Simulation summary

Crystal  Symmetry  System  Functional  Volume [Å³ per atom]  experiment
lutetium yttrium oxide (LuYO₃)  P3m1  -  BLYP  14  -
PbAl2HfO6  R32  -  DFT (LDA)  10  -
CoBC  P-6m2  at 6 GPa  DFT-PBEsol  7  -
ruthenium selenide (RuSe₂)  P-3m1  -  r2SCAN+rVV10  19  RuSe2 (Pa-3): volume 17.42 Å³/atom (diffraction)
strontium scandium niobium oxide (Sr₂ScNbO₆)  P4/mmm  -  DFT-r2SCAN  13  -
Ge1 S6 Si1 Sn1  Cc  pressurized to 2 GPa  DFT (LDA)  21  -
Al4PAs2Sb  Pmm2  +1% uniaxial strain along [001]  DFT-PBEsol  24  -
ScBN2  P3m1  -  PET-OMAD-S (machine-learned potential)  10  -